DFT results

Task: estimate the HSE06 result for Nb5Ru3 (space group P4/mmm) (remark: doubtful: it includes the strain energy of another functional's geometry).
Answer: ΔEf -0.29 eV/atom

Q: What does rVV10 give for MgZn2O3 (space group Amm2)?
A: The computed largest spacing between adjacent energy levels near the Fermi level is 1.001 eV and the computed electronic gap between occupied and empty levels is 1.001 eV.
When MgZn2O3 (alloy, P63mc) is measured, the band gap is 3.99 eV (film, optical transmission).

Q: What does HSE06 give for the (100) surface of Cs2SnBr4I2 (space group I4/mmm) (11.9 Å thick film)?
A: The E_surf is 0.07 J/m^2.

Task: estimate the HSE06 result for the (110) surface of Pd3CuGa2 (space group P4/mmm) (8.8 Å film).
Answer: computed energy band gap 0.00 eV